{"formula": "RuRhCoAl3", "sg": "Amm2", "case": "V_Al⁰ center (next to 2 Co, 4 Rh and 2 Ru), 24-atom supercell, referenced to the pure elements", "xc": "DFT (PBEsol)", "E_f [eV]": 4.22}
{"formula": "stishovite (SiO2)", "xc": "HSE03", "calculated widest DOS gap near the Fermi level E_F [eV]": 6.580, "calculated gap between the highest occupied and lowest unoccupied levels [eV]": 6.580, "experimental value": "optical gap = 8.75 eV (single crystal, 290 K, optical absorption threshold)"}
{"formula": "ZrB2", "case": "(11-20) film, about 8 Å thick, with Hf for the outermost Zr", "xc": "rev-vdW-DF2", "calculated band-gap energy [eV]": 0.00}
{"formula": "Ca2TiRuO6", "sg": "P4/mmm", "xc": "MACE-MPA-0 (machine-learned potential)", "enthalpy of formation [eV/atom]": -2.54}
{"formula": "rock-salt KH", "case": "(110) surface, d_slab = 4.0 Å", "xc": "DFT (PBEsol)", "ionization potential [eV]": 3.49}
{"formula": "W4SSe7", "sg": "Pm", "case": "I_Se center (site 2 of 7), 1/14 substitution", "xc": "r2SCAN+D3(BJ)", "lattice constant a [Å]": 5.691, "b-axis length [Å]": 3.287, "unit-cell edge length c [Å]": 13.13, "⟨d_NN⟩ (dopant site, 3-fold coordination) [Å]": 2.789, "atomic volume change ΔΩ/Ω_0 [%]": 1.309}
{"formula": "LiC", "sg": "Immm", "xc": "DFT (PBEsol)", "mean clamped-ion dielectric constant": 3.419, "orientationally averaged refractive index in the long-wavelength limit": 1.849}
{"formula": "W2SeTe3", "sg": "Pm", "case": "neutral Se vacancy (site 1 of 2), 24-atom cell, from the pure elements", "xc": "rev-vdW-DF2", "remark": "doubtful: it includes the strain energy of another functional's geometry", "E_f [eV]": 3.46}